ScTiN2 (P4/nmm) was studied in r2SCAN, where its formation energy equals -2.0 eV per atom.
Sr7Sc16TeSe32 (P-1) was studied in HSEsol, where its formation energy equals -2.0 eV per atom.
Within r²SCAN+rVV10, KBa2Pu2O6F (Cmc2_1) is found to have a formation energy of -3.2 eV per atom.
Within r2SCAN, Nd2ReO5 (I4/m) is found to have a formation energy of -3.0 eV per atom.
BaCuSi (P2_13) was studied in PBEsol, where its formation energy equals -0.3 eV per atom.
Within HSE06, Ga2Al5IrO12 (R3) is found to have a formation energy of -2.5 eV per atom.
CuSbS (Pnma) was studied in r2SCAN, where its formation energy equals -0.2 eV per atom.
Within r2SCAN, Li4Cd2SnGeO8 (Pm) is found to have a formation energy of -1.9 eV per atom.
Within r²SCAN+rVV10, Cs2Mg24Te25 (I-4m2) is found to have a formation energy of -1.0 eV per atom.
Within r2SCAN, Mo3Se4 (R-3) is found to have a formation energy of -0.6 eV per atom.
LiCu7Mo3O16(ClO4) (Pm) was studied in r²SCANh, where its formation energy equals -1.2 eV per atom.
calcium carbide-III (C2/m) was studied in r2SCAN, where its formation energy equals -0.1 eV per atom. As measured, CaC2 (I4/mmm) has a formation enthalpy of -61 kJ/mol (298 K, literature experimental value).